With revPBE, we obtain for Al3NP2 (space group P3m1) (remark: without LO-TO splitting) a highest Γ-point phonon frequency of 644 1/cm.

With Buckingham (force field), we obtain for anatase (TiO2) (under biaxial strain of -0.8% in the (100) plane) a V/N of 11.2 Å^3/atom. Experiment gives unstrained TiO2 (I41/amd) a volume of 12.01 Å³/atom (diffraction).

Calculations on In5Al2P5Sb2 (space group R3m) with PET-OMat-S (machine-learned potential) yield a formation energy of -0.22 eV/atom.

Calculations on PtCo3SnS2 (platinum cobalt tin sulfide) (space group R-3m) (-0.8% strain applied along the [0001] axis) with GGA-PBEsol yield a V/N of 14.4 Å^3/atom.

Calculations on YScAl2O6 (yttrium scandium aluminum oxide) (space group P21/c) with GGA-PBEsol yield an electron effective mass of 0.47 m0.

Calculations on Cu2AlGaO4 (space group P-3m1) with GW (G₀W₀@PBEsol) yield a calculated band gap of 2.34 eV. When CuAl0.5Ga0.5O2 (alloy, R-3m) is measured, the band gap is 2.84 eV (optical absorption).

With HSE, we obtain for AlB2N3 (space group R32) a calculated band gap of 3.44 eV.

With GGA-PBEsol, we obtain for CuScO2 (space group P-6m2) a calculated band gap of 0.00 eV. Measurements on CuScO2 (phase not stated) find an optical gap of 3.3 eV.

Calculations on BeCd2ZnSe4 (beryllium cadmium zinc selenide) (space group Pm) (under biaxial strain of +1.5% in the (100) plane) with PBE0@PBE yield a calculated band gap of 2.54 eV.

Calculations on Ba3SnI8 (barium tin iodide) (space group P3m1) with optB88-vdW yield a V/N of 47.9 Å^3/atom.

With PET-OMat-S (machine-learned potential), we obtain for HfZr2TiO8 (hafnium zirconium titanium oxide) (space group P2/m) (under biaxial strain of +2% in the (001) plane) a strain energy per atom of 8.846 meV atom⁻¹ and an average in-plane normal stress (+ tensile, − compressive) of 5.688 GPa.

Calculations on Li2TaNbO6 (space group C2) with GGA-PBEsol yield an energy relative to the ordered C2/m structure of 0.620 meV atom⁻¹.

Calculations on CaMgF4 (calcium magnesium fluoride) (space group Cmmm) (+3.6% strain applied along the [100] axis) with GGA-PBE yield a longest Ca bond length in the first coordination shell of 2.285 Å and a mean strain normal to the load axis of -0.809 %.

With revPBE, we obtain for intermetallic IrCo2Ni (space group R-3m) (lattice fixed to that of FeCo2Ni) an electronic DOS in a window of about ±0.2 eV centered on the Fermi energy of 1.329 states/eV per atom, an avg. Fermi velocity v_F of 2.950 10⁵ m/s, an electron spin polarization in an energy window around E_F of -33.76 % and a largest single-site spin moment (m_max) of 1.647 μB.

With WC, we obtain for CsLiSnN2 (cesium lithium tin nitride) (space group P-4m2) (under biaxial strain of +0.5% in the (001) plane) a calculated lowest direct bandgap of 0.769 eV.

With GGA-PBEsol, we obtain for LaLuAl2O6 (space group Fm-3m) a second-order elastic constant C44 of 154.8 GPa, an isotropic Poisson ratio (VRH) of 0.226, a longitudinal wave speed c_L in a polycrystal of 7.353 km s⁻¹, a speed of sound (shear waves, polycrystal) of 4.377 km s⁻¹ and a Debye temperature derived from elastic moduli of 663.6 K.

Calculations on VN (vanadium nitride) (space group P63/mmc) with rSCAN yield an electronic DOS in a window of about ±0.2 eV centered on the Fermi energy of 0.495 states/eV per atom and an avg. Fermi velocity v_F of 2.662 10⁵ m/s.

With r²SCAN+rVV10, we obtain for MoSSe (space group P-6m2) (+6.75% [11-20]/[1-100] shear strain) a hole effective mass m_h* harmonically averaged over directions of 0.806 m0, a strain energy per atom of 21.31 meV atom⁻¹ and a shear stress of 5.190 GPa.

Calculations on Ga4P3As (space group Cm) (-1.5% strain applied along the [010] axis) with revPBE+D3(BJ) yield a hole effective mass m_h* harmonically averaged over directions of 0.186 m0.

Calculations on ZrTiSi4 (space group P2/c) with r²SCAN yield a formation energy of -0.49 eV/atom.

Calculations on B1 PbTe with GGA-PBEsol yield a V/N of 33.5 Å^3/atom. In experiments on it, the volume is 33.73 Å³/atom (diffraction).

With r²SCAN, we obtain for Pt6GeSi2 (space group P-6) (-2% uniaxial strain along [0001]) a mean strain normal to the load axis of 0.761 %.

Calculations on CdZnSn2O6 (space group R3) with GGA-PBE yield a unit cell dimension a of 5.478 Å, a cell length c of 14.70 Å, a density of 6.665 g/cm3 and a nearest-neighbor distance averaged over all atoms of 2.088 Å.

With DFT-LDA, we obtain for KAs4O6I (space group P6/mmm) a lowest zone-center optical phonon frequency (negative if imaginary) of 48.04 1/cm.

With GGA-PBE, we obtain for FeGa2Te4 (iron gallium telluride) (space group P-42m) (remark: doubtful) an electronic DOS in a window of about ±0.4 eV centered on the Fermi energy of 0.347 states/eV per atom.

With DFT-LDA, we obtain for intermetallic Ti2NbW3Al10 (space group P4mm) (+3% (110) biaxial strain, out-of-plane dimension fixed) (remark: doubtful) a strain energy per atom of 30.05 meV atom⁻¹.

With HSE06@PBE, we obtain for GeSi5 (space group P3m1) (at 1 GPa) a calculated band gap of 1.11 eV.

With GGA-PBE, we obtain for NaCu3F7 (space group C2/c) (-1.5% biaxial strain in the (010) plane) (remark: doubtful) a longest F bond length in the first coordination shell of 1.959 Å and an out-of-plane strain ε_⊥ for the (010) orientation of 1.477 %.

With revPBE, we obtain for C1b MnCoSb a calculated band gap of 0.00 eV.

Calculations on Ca3TiCAs2 (space group P-6m2) with GGA-PBEsol (remark: not the ground state; doubtful: it includes the strain energy of another functional's geometry) yield a formation energy of -0.44 eV/atom.

Calculations on In4N3Sb (space group P3m1) with optB88-vdW yield a formation energy of -0.01 eV/atom.

With GGA-PBE, we obtain for PdSe (palladium selenide) (space group P63/mmc) a density of 8.213 g/cm3, a nearest-neighbor distance averaged over all atoms of 2.661 Å, a unit cell dimension a of 3.873 Å, a cell length c of 5.770 Å and a closest interatomic contact involving palladium of 2.661 Å. Measurements on PdSe (P42/m) find a density of 7.8 g/cm³.